[rigid-ion Morse (force field)] orthorhombic GdScO3: mean atomic volume = 12.7 Å^3/atom; vs lab value: volume = 12.47 Å³/atom (diffraction)